Simulation summary

When η-Mo4Ni2C is calculated with PBE, the formation energy is -0.1 eV/atom.

When ZnMnTe2 in Pmmm (+2.25% biaxial strain in the (010) plane) is calculated with revTPSS, the net magnetic moment is 0.0 μB/atom.

When Al2B4N5P in Cm, no. 8 (under biaxial strain of -0.8% in the (001) plane) is calculated with rev-vdW-DF2, the energy relative to the unstrained cell is 1.283 meV/atom and the mean in-plane stress, positive in tension is -2.168 GPa.

When SbFeO3 in R3c, no. 161 is calculated with PBEsol, the volume is 12 Å³/atom.

When GaAlO3 in Cm, no. 8 is calculated with rSCAN, the calculated band gap is 3.7 eV. When GaAlO3 (alloy, R-3c) is measured, the band gap is 6.45 eV (film, XPS energy-loss onset).

When NiAs-type scandium monotelluride ((0001)-plane biaxial strain: +3%, cell clamped out of plane) is calculated with SCAN, the calculated band gap is 0.0 eV.

When Ta4WC5 in R-3m (+0.75% biaxial strain in the (0001) plane) is calculated with PBE, the lattice constant a is 3.178 Å, the lattice constant c is 38.34 Å, the density is 14.38 g/cm³, the mean distance to the nearest neighbour is 2.231 Å, the shortest distance from C to its first shell of neighbours is 2.213 Å and the longest distance from C to its first shell of neighbours is 2.250 Å.

We ran LDA (VWN) on AlNbAs2Cl2 in P2/m, no. 10 (remark: doubtful) and found that its density of states within about 0.2 eV of the Fermi level is 0.475 states/eV per atom.

We ran PBE on PtCoNi2Si4 in Pm, no. 6 and found that its mean distance from the Co site to its 10 nearest neighbours is 2.512 Å.

We ran PBE on NaLiTaNbO6 in R3, no. 146 (under uniaxial strain of +3.6% in the [0001] direction) and found that its mean transverse strain is -0.096 %.

We ran r2SCAN on Ti8N5 in P-4m2, no. 115 (under biaxial strain of +0.75% in the (100) plane) and found that its volume is 12 Å³/atom.

When ScNbO4 (scandium niobate) in P-4m2, no. 115 (under 2 GPa pressure) is calculated with PET-OMat-S+D3(BJ) (machine-learned potential), the volume is 11 Å³/atom.

We ran PET-OMat-S (machine-learned potential) on Mg2PdAg in P4/mmm (+1.2% biaxial strain in the (110) plane) (remark: without LO-TO splitting) and found that its highest zone-center phonon frequency is 260 cm-1.

We ran PBE on TaNbC2 in P-6 (at 8 GPa) and found that its volume is 12 Å³/atom.

We ran r2SCAN on WMo7N8 in P3m1, no. 156 (under biaxial strain of +1% in the (0001) plane) and found that its volume is 10 Å³/atom.

We ran PET-OMAD-S (machine-learned potential) on ZrTiC2 in P-6m2, no. 187 and found that its bulk modulus is 219 GPa.

We ran PBEsol on LiCu6Cd in P4/mmm and found that its formation energy is 0.0 eV/atom.

We ran PBE on PtPdNi2Ge4 in Pm, no. 6 (-3% [001] uniaxial strain, lateral dimensions fixed) and found that its density of states within about 0.2 eV of the Fermi level is 0.279 states/eV per atom, its energy relative to the unstrained cell is 8.351 meV/atom and its uniaxial stress, positive in tension is -5.856 GPa.

When SnO2 (tin dioxide) in P6_222, no. 180 is calculated with PBE, the volume is 23 Å³/atom. Measurements on SnO2 (P42/mnm) find a volume of 11.92 Å³/atom (diffraction).

We ran PBE on Li3Ni3AgO8 in R-3m, no. 166 and found that its density of states within about 0.4 eV of the Fermi level is 0.465 states/eV per atom, its spin polarisation near the Fermi level is 41.74 % and its largest spin moment on one atom is 0.618 μB.

We ran PBEsol on TiTa in R-3m and found that its density of states within about 0.2 eV of the Fermi level is 1.547 states/eV per atom and its mean Fermi velocity is 4.029 10⁵ m/s.

We ran PBE on HfS2 (hafnium disulfide) in Pca2_1, no. 29 and found that its mean electron effective mass is 0.87 m_e.

When Zn2SSe in Cm, no. 8 is calculated with TPSS, the calculated smallest direct gap is 1.875 eV.

We ran PBE on ZrGeSiS6 in P2, no. 3 and found that its formation energy is -0.5 eV/atom.

We ran revPBE on hexagonal Ni2In in P6_3/mmc, no. 194 and found that its formation energy is 0.0 eV/atom.

We ran HSE06@PBE on PbGe3Si2N8 in Pm, no. 6 and found that its calculated band gap is 2.4 eV.

We ran PBE+D3(BJ) on Zr5AsPTe4 in R3m, no. 160 and found that its formation energy is -1.1 eV/atom.

We ran PET-MAD-S 1.6 (machine-learned potential) on GeSc2Te4 in I-4m2, no. 119 and found that its volume is 30 Å³/atom.

We ran PBE on CuGaS2 (copper gallium sulfide) in P3m1, no. 156 ((0001)-plane biaxial strain: -3%, cell clamped out of plane) (remark: doubtful) and found that its density of states within about 0.2 eV of the Fermi level is 0.075 states/eV per atom.

When Mo2W3N5 in P-6m2, no. 187 is calculated with PET-OMat-S (machine-learned potential), the bulk modulus is 352 GPa.

We ran PBE on ZrRu2Nb2N5 in Imm2, no. 44 (under 15 GPa pressure) and found that its calculated band gap is 0.0 eV.

When WMoS4 in P-6m2, no. 187 ((0001)-plane biaxial strain: +3%, cell clamped out of plane) is calculated with GFN1-xTB (tight binding) (remark: doubtful: it relaxed to a cell whose proportions differ from the given one's by over 8%), the calculated smallest direct gap is 0.796 eV. Experiment gives unstrained Mo0.5W0.5S2 (alloy, P63/mmc) a smallest direct gap of 1.86 eV (300 K, A exciton transition energy, exciton binding not added).